DFT results

compound	space group	functional	result	measured
C6H14Cl2MnN2O4	P21	r2SCAN+rVV10	C46 -1.0 GPa	-
MnPtAsO6	C2/c	r2SCAN+U	net magnetization 0.50 T; spin polarisation at the Fermi level 95 %	-
V2RuRh9	P4/mmm	r2SCAN	N(E_F) 0.78 per eV per atom	-
CaLaPtZn	Amm2	r2SCAN	bulk modulus B_0 57 GPa	-
CsRb2WCl8	P-1	r2SCAN+U+rVV10	effective mass of holes in the [110] direction 2.5 m_0; effective mass of holes in a direction inclined at 13° to [1−1−1] 15 m_0	-
Fe2Pd9Zn	P4/mmm	r2SCAN	N_3d(E_F) of Fe in states/(eV·Fe atom) 0.46; N_4d(E_F) of Pd in states/(eV·Pd atom) 0.69; N_3d(E_F) of Zn in states/(eV·Zn atom) 0.010	-
Au6Zn12Ga	R-3	r2SCAN	avg. Bader vol. (Au) 21.1 Å^3; avg. Bader vol. (Zn) 13.7 Å^3; avg. Bader vol. (Ga) 13.3 Å^3	-
Ba6EuCl2F12	P-6	r2SCAN	density-of-states mass of conduction electrons 0.45 m_0; conduction-band effective DOS at 300 K 7.5e+18 cm^-3; energy separation to the next conduction band of the same spin 0.62 eV; opposite-spin CB edge relative to the overall CB minimum 0.06 eV; DOS effective mass m*_DOS (holes) 29 m_0; valence band effective density of states N_v at 300 K 3.9e+21 cm^-3	-
Na2MnI2Br2	Cmmm	r2SCAN+U+rVV10	VB1–VB2 splitting in the spin channel of the VBM 0.49 eV	-
ordered Hf0.5Zr0.5Au3	Pmm2	r2SCAN	R(450 nm) 44 %; R(550 nm) 50 %; R(633 nm) 52 %; R(650 nm) 53 %	-
K3MnPu2S6	C2/m	r2SCAN+rVV10	modulus of the Mn atomic spin moment with SO coupling 4.43 μ_B; modulus of the Pu atomic spin moment with SO coupling 4.23 μ_B; spin contribution to the total magnetic moment with SOC 13.69 μB per formula unit	-
Ba3ZnSb2O9	P-3m1	r2SCAN	mean atomic volume 13.7 Å3/atom	Ba3ZnSb2O9 (P63/mmc): volume 14.29 Å³/atom (diffraction)